Simulation summary

BiScF$_6$ (R-3, no. 148) / DFT (PBEsol) / lowest optical phonon frequency at Γ (imaginary shown as negative) 38.91 1/cm / orientationally averaged electronic relative permittivity ε$_r$,∞ 2.455 / mean long-wavelength refractive index 1.567 / optical anisotropy Δn (n$_e$ − n$_o$) 0.004
HfTi$_2$Zn (P4/mmm, no. 123) / GAM / ab-plane ρ × λ 9.009 10⁻¹⁶ Ω m² / ρλ figure of merit for c-axis transport 23.64 10⁻¹⁶ Ω m²
La$_4$CuIn$_3$ (Pmm2, no. 25), -0.5% uniaxial strain along [010] / r2SCAN meta-GGA / maximum first-shell La–neighbour separation r$_{max}$ 3.984 Å / average Poisson strain 0.181 %
Al$_{2}$GaInSb$_{4}$ (P$\bar{4}$m2) / r2SCAN meta-GGA / shear sound speed (polycrystalline) 2.463 km/s / θ$_D$^el 260.1 K
In$_2$SnBi$_2$ (C2/m, no. 12) / PET-MAD-S 1.6 (machine-learned potential) (remark: doubtful: it relaxed to a cell whose proportions differ from the given one's by over 8%) / cell volume per atom 30 A^3/atom
GaAl$_3$N$_2$P$_2$ (P3m1, no. 156), +1.5% biaxial strain in the (0001) plane / HSE06 hybrid DFT / calculated bandgap energy 0.3 eV
LaCuAs (P6$_3$/mmc, no. 194), on the lattice of LaAgAs / optPBE-vdW / D(E) averaged from about 0.2 eV below to about 0.2 eV above E$_F$ 0.993 states/eV per atom
Co4PtAl5 (P4/mmm) / DFT (PBEsol) / elastic constant C$_{33}$ 272.8 GPa / elastic constant C$_{44}$ 126.8 GPa / Poisson's ratio (Voigt–Reuss–Hill average) 0.264 / aggregate compressional wave velocity V$_P$ 6.585 km/s / shear sound speed (polycrystalline) 3.731 km/s / θ$_D$^el 541.5 K
BaSrCa$_2$Au$_4$Zn$_4$ (C2/m, no. 12) / r2SCAN meta-GGA / incompressibility 53 GPa
TaSe2 (P-6m2), -2% biaxial strain in the (0001) plane / HISS+SOC / D(E) averaged from about 0.4 eV below to about 0.4 eV above E$_F$ 0.438 states/eV per atom
Mg$_3$TaPd$_4$ (P4/mmm, no. 123) / DFT (PBEsol) / enthalpy of formation -0.6 eV per atom
InGa$_6$Sb$_7$ (R3m, no. 160) / revPBE0+SOC / calculated direct band gap 0.817 eV
Sn$_2$V$_2$CGe$_3$ (Pmm2, no. 25) / AM05 / total magnetic moment per atom 0.0 μ_B/atom
TiTaCuC (R3m, no. 160) / TM / D(E) averaged from about 0.2 eV below to about 0.2 eV above E$_F$ 0.506 states/eV per atom / Fermi velocity averaged over the Fermi surface 2.484 10⁵ m/s
ZrPt$_5$ (Cmmm, no. 65) / DFT (PBEsol) (remark: without LO-TO splitting) / highest-frequency Γ mode without LO–TO splitting 209 1/cm
InGa$_3$N$_4$ (Pmm2, no. 25), at 4 GPa / HSE06 hybrid DFT / calculated direct band gap 2.168 eV; vs experimental value: In0.25Ga0.75N (alloy, wurtzite, P63mc): band gap 2.71 eV (film, spectroscopic ellipsometry)
W$_3$Ge$_4$Si$_2$ (C222, no. 21) / SCAN (remark: doubtful: it includes the strain energy of another functional's geometry) / enthalpy of formation 0.1 eV per atom
zincblende magnesium selenide (F-43m, no. 216), +3% biaxial strain in the (001) plane, other dimensions held / DFT (PBEsol) (remark: without LO-TO splitting) / highest-frequency Γ mode without LO–TO splitting 247 1/cm
LaTaNbCu$_2$ (I-4m2, no. 119) / r2SCAN meta-GGA / cell volume per atom 20 A^3/atom
Ir$_4$Cu$_3$ (R3, no. 146) / r2SCAN meta-GGA (remark: without LO-TO splitting) / highest-frequency Γ mode without LO–TO splitting 220 1/cm
Pb$_5$SSe$_2$Te$_2$ (R3m, no. 160) / r2SCAN meta-GGA / cell volume per atom 31 A^3/atom
TiIrPdCu (F-43m) / DFT (PBEsol) / D(E) averaged from about 0.2 eV below to about 0.2 eV above E$_F$ 0.324 states/eV per atom / Fermi velocity averaged over the Fermi surface 3.917 10⁵ m/s / elastic constant C$_{11}$ 219.2 GPa / elastic constant C$_{12}$ 222.4 GPa / elastic constant C$_{44}$ 120.9 GPa
Ti$_2$CuAg$_3$ (P-6m2, no. 187), +0.75% biaxial strain in the (11-20) plane / PBEsol+DMFT / largest screened d-shell local moment in the paramagnetic phase 0.324 μ_B / largest instantaneous d-shell moment m$_{inst}$ 1.715 μ_B / mass enhancement m*/m 1.264
LuScS2BrCl (Pmm2) / vdW-DF (remark: without LO-TO splitting) / highest-frequency Γ mode without LO–TO splitting 320 1/cm
PdGe (R-3m) / optB88-vdW / D(E) averaged from about 0.2 eV below to about 0.2 eV above E$_F$ 0.418 states/eV per atom / Fermi velocity averaged over the Fermi surface 8.766 10⁵ m/s
Ir$_2$MgAl (P4/mmm, no. 123) / BLYP / enthalpy of formation -0.8 eV per atom
Ga2AlN2As (P3m1), on the lattice of Ga2AlN2P / r2SCAN meta-GGA / mean NN distance 1.996 Å / mean distance between the arsenic site and the 4 closest atoms 2.312 Å
HgAl$_2$PbCl$_4$ (C2/m, no. 12) / r2SCAN+SOC / D(E) averaged from about 0.2 eV below to about 0.2 eV above E$_F$ 0.310 states/eV per atom
Zn$_2$GaAl (C2/m, no. 12), at 16 GPa / r2SCAN meta-GGA / lowest optical phonon frequency at Γ (imaginary shown as negative) 98.22 1/cm
PbSc$_2$SnO$_6$ (R3, no. 146) / optB88-vdW / calculated bandgap energy 2.4 eV
Ba$_2$PtAl$_2$ (R-3m, no. 166) / DFT (PBEsol) / direction-averaged ω$_p$ 3.554 eV / ab-plane unscreened plasma frequency 3.924 eV / Drude plasma energy ħω_p along the c axis 2.666 eV / product of resistivity and electron mean free path, averaged over directions 15.77 10⁻¹⁶ Ω m² / ab-plane ρ × λ 13.54 10⁻¹⁶ Ω m² / ρλ figure of merit for c-axis transport 23.48 10⁻¹⁶ Ω m²
Ga$_2$AlBP$_4$ (P3m1, no. 156) / PET-OMat-S (machine-learned potential) / lowest optical phonon frequency at Γ (imaginary shown as negative) 68.39 1/cm